According to hybrid DFT (HSE06), Cd(Cu) (site 1 of 3) in Pt-Cu compound Pt3Cu5 [No. 65] (1-in-20 replacement) has an energy of substitution of -0.39 eV.
According to hybrid DFT (HSE06), TaMn2S6 (tantalum manganese sulfide) [No. 12] has a mean density of states in a window of roughly ±0.2 eV centred on E_F of 0.201 states/eV per atom, a DOS spin polarization near E_F of 70.12 % and a highest spin magnetic moment among all atomic sites of 3.562 μB.
According to DFT (r2SCAN), C(O) (next to 4 Ca) in cubic pyrochlore Ca2Ta2O7 (1-in-28 replacement) has a calculated HOMO-LUMO gap of 0.661 eV.
At the hybrid DFT (HSE06) level, Re(W) in WTi3C4 (tungsten titanium carbide) [No. 139] (1-in-4 replacement) shows a mean density of states in a window of roughly ±0.4 eV centred on E_F of 0.212 states/eV per atom.
According to TM, a free-standing 2D crystal of ScInS3 (scandium indium sulfide) [No. 36] (thickness of 2 layers) has an EA of 4.41 eV.
According to HSEsol, the (010) surface of YNbO4 [P2/c] (5.4 Å film) has a calculated bandgap of 5.54 eV. In the lab, bulk YNbO4 (C2/c) shows a band gap of 4.1 eV (powder, absorption edge and luminescence excitation).
According to DFT (r2SCAN), Pt(Co) in Fe-Co-Al compound FeCoAl2 [No. 123] (1-in-8 replacement) (remark: doubtful) has a mean density of states in a window of roughly ±0.4 eV centred on E_F of 0.506 states/eV per atom, a DOS spin polarization near E_F of -51.81 %, a total spin magnetic moment of the cell of 3.622 μB and a highest spin magnetic moment among all atomic sites of 1.073 μB.
At the DD-r²SCANH level, K(Cs) in Cs2AsBr5 [No. 107] (1-in-8 replacement) shows a calculated largest spacing between adjacent energy levels near the Fermi level of 4.691 eV and a calculated HOMO-LUMO gap of 4.691 eV.